In the lab, AgF2 (Pbca) shows a volume of 13.59 Å³/atom (diffraction).
Task: estimate the PBE+D3(BJ) result for argentic fluoride (P21/c).
Answer: cell volume per atom 15.3 Å³/atom

Task: estimate the PET-OMAD-S (machine-learned potential) result for HfMo3N4 (P-3m1).
Answer: cell volume per atom 10.2 Å³/atom

When Ni (Fm-3m) is measured, the volume is 10.94 Å³/atom (293 K, diffraction).
Q: What does EAM (force field) give for bcc nickel?
A: The cell volume per atom is 10.6 Å³/atom.

In experiments on In (I4/mmm), the volume is 25.49 Å³/atom (diffraction).
Task: estimate the GGA-PBE result for indium metal (Fm-3m).
Answer: cell volume per atom 27.6 Å³/atom

Task: estimate the PBE+U result for EuTl16Al12 (I-43m).
Answer: cell volume per atom 25.8 Å³/atom

Task: estimate the PET-OMAD-S (machine-learned potential) result for TiGeSi2O8 (P3m1) (under an applied pressure of 20 GPa).
Answer: cell volume per atom 17.2 Å³/atom

Q: What does r²SCAN give for ordered Mo0.5W0.5N (P-6m2) (P-6m2 ordering, 6% unlike pairs)?
A: The cell volume per atom is 10.0 Å³/atom.

Task: estimate the PBE+D3 result for gamma-indium(II) selenide.
Answer: cell volume per atom 30.2 Å³/atom

Task: estimate the PET-MAD-S 1.6 (machine-learned potential) result for SrBi (Cmcm) (remark: doubtful: it relaxed to a cell whose proportions differ from the given one's by over 8%).
Answer: cell volume per atom 38.0 Å³/atom

As measured, NbN (Fm-3m) has a volume of 10.57 Å³/atom (diffraction).
Q: What does r²SCAN+rVV10 give for niobium(III) nitride (Fm-3m)?
A: The cell volume per atom is 11.0 Å³/atom.

Task: estimate the GFN1-xTB (tight binding) result for ordered Sn0.125Si0.875 (P-43m).
Answer: cell volume per atom 23.0 Å³/atom

Q: What does MACE-MPA-0 (machine-learned potential) give for Ga2Sb2Se3Te3 (C2/m)?
A: The cell volume per atom is 30.4 Å³/atom.

Experimentally, FePt (P4/mmm) has a volume of 13.70 Å³/atom (diffraction).
Task: estimate the PET-OMat-S (machine-learned potential) result for iron platinum (R-3m).
Answer: cell volume per atom 13.4 Å³/atom

Q: What does LDA give for GeSi2O6 (C222) (ε_biax = -2.25% in the (001) plane)?
A: The cell volume per atom is 13.8 Å³/atom.

Task: estimate the GFN1-xTB (tight binding) result for ordered MoS0.5Se1.5 (Pmn21) (ε_biax = -1.6% in the (001) plane) (remark: doubtful: it relaxed to a cell whose proportions differ from the given one's by over 8%).
Answer: cell volume per atom 19.1 Å³/atom

Q: What does PET-OMat-S (machine-learned potential) give for ordered ZnS0.5Se0.5 (R3m)?
A: The cell volume per atom is 21.9 Å³/atom.

Task: estimate the GGA-PBEsol result for Be3Sn (P-6m2).
Answer: cell volume per atom 14.1 Å³/atom

Task: estimate the PET-OMAD-S (machine-learned potential) result for ordered ZrSi0.5Ge0.5 (Pmmm).
Answer: cell volume per atom 18.1 Å³/atom

In experiments on Ag (P63/mmc), the volume is 17.81 Å³/atom (diffraction).
Q: What does optB88-vdW give for 2H-metallic silver?
A: The cell volume per atom is 17.9 Å³/atom.

Q: What does r²SCAN+rVV10 give for ordered SrZr0.5Ti0.5O3 (P4mm)?
A: The cell volume per atom is 13.1 Å³/atom.

Q: What does SevenNet-0 (machine-learned potential) give for Cd3Zn3Se2Te4 (P3m1) (under uniaxial strain of +3% in the [1-100] direction)?
A: The cell volume per atom is 31.0 Å³/atom.

In experiments on TiB2 (P6/mmm), the volume is 8.55 Å³/atom (diffraction).
Task: estimate the LDA result for AlB2-type titanium diboride.
Answer: cell volume per atom 8.2 Å³/atom

Q: What does GGA-PBE give for Al2B3N3P2 (Cm)?
A: The cell volume per atom is 10.2 Å³/atom.

Task: estimate the Stillinger-Weber (force field) result for ordered Cd0.25Zn0.75Se (Cm) (under an applied pressure of 12 GPa).
Answer: cell volume per atom 20.9 Å³/atom